trigonal YScGaN₃ (P3m1), Ca-for-Sc substitution, 1 of 4 replaced by MACE-MPA-0 (machine-learned potential) → substitution energy E_sub 2.2 eV
monoclinic Pt₃NiSi₄ (Pm) by GGA-PBEsol → density of states N(E) averaged over approximately EF ± 0.4 eV 0.281 states/eV per atom
Cd2SeTe (P3m1), neutral Te-on-Se antisite, 36-atom cell by GGA-PBE → calculated largest energy gap near the Fermi level 0.248 eV, calculated highest occupied to lowest unoccupied eigenvalue gap 0.248 eV
WReMoS₆, 2D sheet by SevenNet-0 (machine-learned potential) (remark: doubtful: the cell and its end members may not have kept one structure) → ΔE_mix vs. isostructural 2D WMo₂S₆ and 2D WRe₂S₆ 6.971 meV per atom
tetragonal MgZnO₂ (P-4m2) by HSE06@PBE → calculated largest energy gap near the Fermi level 3.607 eV, calculated highest occupied to lowest unoccupied eigenvalue gap 3.607 eV [experiment: Mg0.5Zn0.5O (alloy): band gap 4.5 eV (film, metastable solid solution)]
SnSi2Ge3 (I-4m2), (100) surface, 4.1 Å film, hydrogen-capped by PBE0@PBE → valence band maximum below the vacuum level 5.4 eV
Tc, (0001) film, about 9 Å thick, with W for the outermost Tc by DFT-LDA → workfunction 5.5 eV
orthorhombic HfTiGe₂(010) surface (Amm2), 5.7 Å thick film by DFT-LDA → workfunction 4.3 eV
cubic CuIn₂O₄ (Fd-3m), neutral vacant Cu site, 28-atom supercell, elemental reference states by MACE-MPA-0 (machine-learned potential) → E_form 2.5 eV
tetragonal Ag₂InGaTe₄ (I-4), Cd-for-Ga substitution, 1 of 4 replaced by PET-OMat-S (machine-learned potential) → substitution energy E_sub 0.2 eV
trigonal Nb₃Mn₈Al (P3m1) by GGA-PBE → density of states N(E) averaged over approximately EF ± 0.4 eV 1.254 states/eV per atom, near-EF spin polarization 1.48 %, highest spin magnetic moment among all atomic sites 0.996 μ_B
pyrite-type PdSe₂(010) surface, 9.4 Å thick film by GGA-PBEsol → workfunction 4.8 eV [experiment: PdSe2 (puckered pentagonal layered, Pbca): work function 4.88 eV (film, 20 layers, Kelvin probe force microscopy)]
WSiC2 (R3m) by PET-OMAD-S (machine-learned potential) (remark: without LO-TO splitting) → highest-frequency Γ mode without LO–TO splitting 771 cm-1
GaAlN2 (P3m1), O substituting for N (next to 1 Al and 3 Ga), under +0.5% of biaxial strain in the (0001) plane, 12.5% O by GGA-PBEsol → cell parameter a 3.162 Å, lattice parameter c 5.155 Å, ⟨dNN⟩ (dopant site, 4-fold coordination) 1.981 Å, relative change in mean atomic volume 1.414 %
tetragonal LaOs₂Si₂ (I4/mmm) by r2SCAN meta-GGA → density of states N(E) averaged over approximately EF ± 0.2 eV 0.447 states/eV per atom
orthorhombic FeCoTe₂(100) surface (Imm2), 3.9 Å thick film by GGA-PBEsol (remark: doubtful) → specific surface energy 0.5 J m-2
monoclinic PtNi₂(010) surface (P2₁/m), 4.0 Å thick film by GGA-PBEsol → density of states N(E) averaged over approximately EF ± 0.2 eV 1.889 states/eV per atom, near-EF spin polarization -80.71 %, highest spin magnetic moment among all atomic sites 0.910 μ_B
orthorhombic RuB₂(100) surface (Pmmn), 5.7 Å thick film by GGA-PBEsol → specific surface energy 2.9 J m-2
CuPt-ordered InGaSb₂(11-20) surface, 6.8 Å thick film by HSEsol → valence band maximum below the vacuum level 5.0 eV
rhombohedral Ag₂ClBr(11-20) surface (R-3m), 8.1 Å thick film by GGA-PBE → calculated E_gap 1.2 eV
CuAu-type NiPt by LDA (VWN) → density of states N(E) averaged over approximately EF ± 0.2 eV 1.690 states/eV per atom, average Fermi velocity 3.000 10⁵ m/s, near-EF spin polarization -44.99 %, highest spin magnetic moment among all atomic sites 0.683 μ_B [experiment: Ni0.5Pt0.5 (alloy, Fm-3m): ordered moment 0.28 μB (for Ni, magnetic diffuse neutron scattering)]
rhombohedral BaCu₂Ga (R-3m) by GGA-PBE → density of states N(E) averaged over approximately EF ± 0.4 eV 0.541 states/eV per atom
trigonal InVC₂ (P3m1) by SevenNet-l3i5 (machine-learned potential) → Hill-averaged shear modulus GH 38.44 GPa, polycrystalline Young's modulus (Hill) 103.4 GPa, elastic tensor component C11 195.2 GPa, elastic tensor component C12 124.9 GPa, elastic tensor component C13 57.30 GPa, elastic tensor component C33 158.6 GPa
hexagonal Sr₆GaN₅ (P6₃/mcm), Ba-for-Sr substitution, 1 of 12 replaced by optB88-vdW (remark: doubtful) → calculated largest energy gap near the Fermi level 0.443 eV
rhombohedral CdI₂ (R-3m), 2D sheet, 3-layer by PBE+D3(BJ) → mean distance to the closest neighbouring atom 3.002 Å, thickness between the outermost atoms 17.21 Å, average spacing between adjacent layers 6.864 Å
orthorhombic Ta₂O₅(010) surface (Pmmn), 13.1 Å thick film by revPBE → specific surface energy 0.6 J m-2
mawbyite (H₂PbFe₂As₂O₁₀), Pt-for-Fe substitution, 16.7% Pt doping by r2SCAN meta-GGA (remark: not the ground state) → net spin magnetic moment per cell 24 μ_B, highest spin magnetic moment among all atomic sites 3.862 μ_B
rhombohedral BN by DFT-LDA → mh* (harmonic average over directions) 0.879 m_e
InGaS3 (R3c) by GGA-PBEsol → formation energy from the elements -0.6 eV/atom
monoclinic In₄AlAs₂Sb₃ (Cm), neutral interstitial Al, 30-atom supercell, elemental reference states by PBE+D3 (remark: doubtful: it includes the strain energy of another functional's geometry) → E_form 1.7 eV
cubic RuCoAl₂ (Fm-3m), Cu-for-Ru substitution, 1 of 8 replaced by WC (remark: doubtful: it includes the strain energy of another functional's geometry) → substitution energy E_sub 0.5 eV
monoclinic GeP (C2/m), 2D sheet, 3-layer by SevenNet-l3i5+D3(BJ) (machine-learned potential) → energy of cleavage 0.5 J m-2